compound, space group, system, functional, result, measured
HfSc2SrO6, Imm2, (001) in-plane biaxial strain of +0.75%, PBEsol, volume 12.6 Å³ per atom, -
Pb2ZrHfO6, P4mm, -, HSE06, computed smallest direct gap 3.735 eV, -
silicon dioxide (SiO2), Ima2, "ε = +2% along [100], all other strain components zero", HSE06@PBE, computed smallest direct gap 7.612 eV, "unstrained SiO2 (P42/mnm): optical gap 8.75 eV (single crystal, 290 K, optical absorption threshold)"
TaP2SbO10, P4mm, -, PBE, computed band gap 0.00 eV, -